First-principles data

rev-vdW-DF2 run on KYbW2O8 (C2/c) finished: spin moment of Yb = 0.82 μB
B3LYP run on zinc blende beryllium sulfide (F-43m), on the r2SCAN structure finished: computed least direct gap = 7.26 eV
RPBE run on anglesite (lead sulfate) finished: lattice constant a = 9.018 Å, lattice constant b = 5.757 Å, lattice constant c = 7.352 Å [measured: a = 8.48 Å (synchrotron powder XRD, on the paper's own axes)]
HSEsol run on NH4Cl (P-43m) finished: computed least direct gap = 6.53 eV
r²SCAN run on spessartine (Mn3Al2Si3O12) finished: bulk modulus = 179 GPa [measured: bulk modulus 171.8 GPa (spessartine, powder, static compression XRD)]
r²SCAN+D4, with HSE06's ε∞ run on manganese tungstate (P2/c) finished: static dielectric constant = 15 [measured: static permittivity 16.5 (298 K, component eps33, 5-500 kHz)]
revTPSS run on rock-salt ScN (Fm-3m) finished: computed band gap = 0.0 eV [measured: band gap 0.9 eV]
r²SCAN+U run on wüstite (iron(II) oxide) finished: formation energy = -1.4 eV per atom [measured: formation enthalpy -272 kJ/mol]